In the lab, KCl (Fm-3m) shows a bulk modulus of 18 GPa (298 K).
Q: What does GGA-PBEsol give for rock-salt potassium chloride in Fm-3m, #225?
A: The K0 is 19 GPa.

Measurements on YNiSb (F-43m) find a thermal conductivity of 2.3 W/(m K) (300 K, lattice part).
Task: estimate the GGA-PBEsol result for half-Heusler YNiSb (remark: doubtful).
Answer: mean electronic dielectric constant ε∞ 18.26, orientation-averaged phonon thermal conductivity at room temperature 9.596 W m⁻¹ K⁻¹, isotopically pure lattice thermal conductivity κ_pure at room temperature, averaged over x, y and z 9.860 W m⁻¹ K⁻¹ and polarization-averaged long-wavelength refractive index 4.273

In experiments on unstrained PbSe (rocksalt, Fm-3m), the smallest direct gap is 0.29 eV (300 K, direct).
Q: What does HSEsol give for B1 lead selenide (-1.6% (001) biaxial strain)?
A: The calculated Eg^dir is 0.497 eV.

Q: What does rev-vdW-DF2 give for CuAu-ordered GaAlAs2 in P-4m2, #115 (+1.2% (110) biaxial strain)?
A: The E_strain is 2.080 meV/atom and the avg. in-plane stress (+ = tension) is 1.223 GPa.

Q: What does GGA-PBEsol give for SrPd2Si2 in I4/mmm?
A: The volume per atom is 18.1 Å3/atom.

Q: What does EAM (force field) give for TiAgAl2 in P-6m2, #187 (remark: doubtful: it relaxed to a cell whose proportions differ from the given one's by over 8%)?
A: The volume per atom is 17.3 Å3/atom.

Q: What does GGA-PBEsol give for InGaN2 in P3m1, #156 (+1.2% (0001) biaxial strain)?
A: The elastic stiffness coefficient c13 is 88.05 GPa, the elastic stiffness coefficient c33 is 287.6 GPa, the elastic stiffness coefficient c44 is 61.66 GPa, the E_strain is 3.077 meV/atom, the avg. in-plane stress (+ = tension) is 3.467 GPa and the isotropic Poisson ratio (VRH) is 0.290.

Q: What does GGA-PBEsol give for AlIn3N4 in P-43m, #215?
A: The conduction-band effective mass is 0.08 m₀.

Q: What does GGA-PBEsol give for AlBAs2 in P-4m2, #115?
A: The Hill shear modulus is 61.50 GPa, the Hill-averaged Young's modulus is 152.0 GPa, the elastic stiffness coefficient c11 is 185.7 GPa, the elastic stiffness coefficient c12 is 27.60 GPa and the elastic stiffness coefficient c13 is 62.80 GPa.

Experiment gives unstrained Pd (fcc, Fm-3m) a resistivity of 10.2 μΩ cm (298 K) and a resistivity of 10.8 μΩ cm (273 K).
Q: What does r²SCAN give for palladium in Fm-3m, #225 (under uniaxial strain of +2.4% in the [001] direction)?
A: The phonon-limited in-plane resistivity ρab at room temperature is 10.10 μΩ-cm, the c-axis electron-phonon resistivity at room temperature is 9.809 μΩ-cm, the electron-phonon coupling constant λ is 0.416 and the electron mean free path λ (300 K) is 7.334 nm.

Task: estimate the PET-OMAD-S (machine-learned potential) result for rock-salt yttrium monoselenide in Fm-3m, #225 (remark: without LO-TO splitting).
Answer: ω_max(Γ) 208 cm⁻¹

Q: What does GGA-PBEsol give for hexagonal close-packed zinc (remark: doubtful)?
A: The avg. Fermi velocity vF is 14.66 10⁵ m/s.